When Mo0.5W0.5Se2 (monolayer, P63/mmc) is measured, the optical gap is 1.57 eV (monolayer, 300 K, photoluminescence). Within optB88-vdW, a sheet of monoclinic WMoSe4 (space group C2/m, No. 12) (layer number N = 1) is found to have a calculated band gap Eg of 1.53 eV.
Within PBE, the (010) surface of ZrPtGe2 (space group Pmn21) (12.5 Å film) is found to have a calculated band gap Eg of 0.00 eV.
RhSi (space group P21/c) was studied in LDA (VWN), where its calculated band gap Eg equals 0.00 eV.
In the lab, bulk KBiO3 (phase not stated) shows a band gap of 2.04 eV. The (11-20) surface of KBiO3 (space group R-3c) (6.0 Å film) was studied in HSE06@PBE, where its calculated band gap Eg equals 1.27 eV.
trigonal SnSi2Ge3 (space group P3m1, No. 156) was studied in r2SCAN (remark: doubtful: the gap is so narrow that the bands may be crossed or inverted), where its calculated band gap Eg equals 0.13 eV.
In experiments on WSSe (P3m1), the optical gap is 1.9 eV (film, 1 layer, 0 K, photoluminescence). A sheet of 2H-WSSe (3-layer stack) was studied in PBE+D3(BJ), where its calculated band gap Eg equals 0.41 eV.
monoclinic InGaSe2 (space group Cm, No. 8) was studied in PBE+D3(BJ), where its calculated band gap Eg equals 0.51 eV.
Ge3Si (space group P-4m2) was studied in HSE03, where its calculated band gap Eg equals 0.84 eV.